Within r2SCAN meta-GGA, Sr2In2O5 (space group Pbcm, orthorhombic) is found to have a calculated band gap of 2.3 eV. Th4Ni2C5 (space group Pmmm, orthorhombic) was studied in r2SCAN, from the Fermi surface, where its ⟨ωp⟩ equals 3.28 eV. InGa3O6 (space group Cm) was studied in r2SCAN meta-GGA, where its static relative permittivity equals 14. Within strained cells' levels (r2SCAN, without spin-orbit coupling), Mg3HgTe4 (space group I-42m) (temperature: 600, bands: hse06, carriers: electrons, doping: 19) is found to have a CBM deformation potential E_def of 3.1 eV. In2Ti5N3 (space group R-3m, rhombohedral) was studied in r2SCAN meta-GGA, where its bulk modulus B0 equals 166 GPa. Within r2SCAN meta-GGA, half-Heusler MnAuSn is found to have a heat of formation of -0.3 eV/atom. Within r2SCAN, with independent particles, Cu2HfGa (space group P63/mmc, hexagonal) is found to have an extinction coefficient κ of the film at a wavelength of 365 nm of 2.72 and a film refractive index at 365 nm of 2.87. Within r2SCAN meta-GGA, fcc Y (space group Fm-3m) is found to have a shear modulus of 18 GPa and a Young's modulus of 46 GPa. Experimentally, Y (P63/mmc) has a Young's modulus of 63.5 GPa (CRC handbook value). Experimentally, Y (hcp, P63/mmc) has a shear modulus of 25.8 GPa.